1. MgCaRb₂H₆ (P4/mmm): an estimate of Ce³⁺'s light (r2SCAN+U ΔSCF and a learned potential's force constants, scaled to measurement) estimated energy of Ce³⁺'s 5d-4f emission 1.93 eV
2. Mo₂FeNiSr₂Ba₂O₁₂ (R3̄m): DFT (r2SCAN) largest atomic moment 3.71 μB, magnetisation 0.09 T, size of the spin polarisation at Fermi level 100 %, lead of parallel spins over the best other order -35 meV per magnetic atom
3. FeAsO3(SO4) (P-3): r2SCAN+U+rVV10 volume 11 Å³/atom
4. Zn₂Hf₂GeSi (Pmn2₁): DFT (r2SCAN) volume 16 Å³/atom
5. cubic barium stannate (Pm3̄m): r2SCAN+rVV10 shear modulus 106 GPa, Young's modulus 261 GPa; vs measured: shear modulus 99.9 GPa (polycrystal, 95% dense, ultrasonic pulse-echo), Young's modulus 244 GPa (cubic, ceramic)
6. RuSn₁₆Ca₁₅O₄₈ (R3): B3LYP calculated band gap 2.4 eV
7. AgHgTeI (P212121): r2SCAN+rVV10 density 7.01 g/cm³, energy above competing phases 20 meV/atom, cohesive energy 2.18 eV/atom
8. GaRh₁₂Co₃ (Im3̄m): DFT (r2SCAN) volume 13 Å³/atom
9. TaAu₃Te₄ (P4̄3m): r2SCAN+rVV10 net magnetic moment 0.0 μB/atom
10. CaHgSn₂S₆O₂₄ (R3): r2SCANh formation energy -1.6 eV/atom
11. Ga₂TaSi (Cmmm): DFT (PBEsol) formation energy 0.0 eV/atom
12. GeSeS (P2₁/c): DD-r2SCANH with spin-orbit coupling calculated band gap 3.3 eV
13. Ag₃NaGe₂O₆ (P6₃/mcm): DFT (r2SCAN) density 6.70 g/cm³, energy above competing phases 7 meV/atom, cohesive energy 4.13 eV/atom
14. ZnScPO₈S (I4̄m2): DFT (r2SCAN) volume 10 Å³/atom
15. YCaSi₂Te₆ (P2₁): r2SCAN+rVV10 formation energy -0.8 eV/atom
16. OsCa₁₅O₁₆ (P4/mmm): G0W0 with the Bethe-Salpeter equation (from r2SCAN) calculated optical gap by G0W0 and the Bethe-Salpeter equation 2.00 eV, calculated binding energy of the exciton that the optical gap counts 1.52 eV
17. LiB₃N (P3̄m1): r2SCANh volume 8 Å³/atom
18. TbPdGa (Pnma): DFT (r2SCAN) (remark: 4f moments left out) net magnetic moment 0.0 μB/atom
19. Cd₁₂Mg₂Sr₆GeAs₁₄ (P3̄), element: Ge: a learned potential, harmonic, on a structure that the potential relaxed and DFT didn't lowest optical phonon at Γ (negative if imaginary) by a learned potential -49 cm⁻¹, highest phonon at Γ without the LO shift by a learned potential 264 cm⁻¹, lowest phonon among the waves that double the cell (negative if imaginary) by a learned potential -62 cm⁻¹, most imaginary phonon (negative, or 0 if there is none) by a learned potential -62 cm⁻¹, top of the phonon spectrum by a learned potential 268 cm⁻¹
20. Ti13Re3Pt16N6 (Pm-3m), (100) surface: DFT (r2SCAN) surface energy 2.2 J/m2
21. Ga₂NaKO₄ (I4̄): hybrid DFT (HSE06) net magnetic moment 0.0 μB/atom
22. RhCu₆La₇O₂₁ (P1̄): hybrid DFT (HSE06) calculated band gap with spin-orbit coupling 0.92 eV
23. PtTa₄C₃(101̄1) (P6₃/mmc): DFT (r2SCAN) surface energy 2.5 J/m2
24. Pd₅LaRbCsAs₂ (Cmcm): DFT (r2SCAN) volume 24 Å³/atom